First-principles data

CoPd5 (Cmmm) / r²SCAN (remark: without LO-TO splitting) / highest Γ-point phonon frequency 220 cm⁻¹
fluorite NpO₂, (110) face, 3.8 Å thin film / HSE / calculated band gap 2.26 eV [observed: NpO2 (Fm-3m): optical gap = 2.85 eV (give or take 0.1, at room temperature, by optical absorption, on an epitaxial film)]
LaY₅Al₄ (P4/mmm, No. 123), neutral V_Al center (site 1 of 2), 40-atom supercell / r²SCAN+SOC / mean density of states in a window of roughly ±0.4 eV centred on E_F 0.669 states/eV per atom
ζ-V₄C₃, (112̄0) face, 7.2 Å thin film / GGA-PBEsol / work function φ 3.96 eV
Mo₂STe₃, As_Te center (site 2 of 3) in a sheet, site fraction 1/18 / SOGGA / calculated widest gap in the density of states around E_F 0.951 eV / calculated energy gap between occupied and unoccupied states 0.000 eV
TiMo3 (P21/m), (010) surface, 4.4 Å film / LDA / work function φ 4.40 eV
Sc₃Rh₄Cu (R3̄m, No. 166), (101̄0) face, 3.8 Å thin film / GGA-PBEsol / mean density of states in a window of roughly ±0.2 eV centred on E_F 0.653 states/eV per atom
FeIr2 (C2/m), (001) surface, 12.1 Å film / GGA-PBEsol (remark: not the ground state) / magnetic moment 0.76 μ_B/atom